Computed values

Formula & Symmetry & System & expt. & Functional & Work function [eV] \\
\hline
Ag & - & (111) film, about 12 Å thick, with Al for the outermost Ag & - & DFT (r2SCAN) & 4.3 \\
PtCoO2 & R-3m & (11-20) surface, 8.4 Å film & - & DFT-PBEsol & 4.7 \\
CuSnAs₂ (110) & I4̄2d & 6.2 Å slab & - & DFT-PBE & 4.8 \\
TiMo5 & P2/m & (100) surface, 8.3 Å film & - & WC & 3.4 \\
Ir3Rh & C2/m & (010) surface, 8.1 Å film & - & DFT-PBEsol & 5.0 \\
Ti2ZrCN2 & P3m1 & (11-20) surface, 4.6 Å film & - & DFT (r2SCAN) & 3.3 \\
CdI2-type iron dibromide & - & two-dimensional crystal, thickness of 5 layers & - & rev-vdW-DF2 & 5.4 \\
Cu₅Zn₂ (112̄0) & R3̄m & 3.9 Å slab & - & DFT-PBE & 4.1 \\
beta-tin elemental silicon (001) & I4₁/amd & 5.3 Å slab & Si (Fd-3m): work function 4.85 eV (single crystal, (001) face, 2x1 reconstructed clean surface) & DFT (r2SCAN) & 4.0 \\
Zr3Al & Pm-3m & (111) surface, 5.0 Å film & - & DFT-PBEsol & 4.0 \\
IrNiSi2 & Pmc21 & (010) surface, 6.0 Å film & - & DFT-PBE & 4.8 \\
palladium (111) & - & 4.5 Å slab & work function 5.55 eV ((111) face) & r²SCAN+SOC & 5.2 \\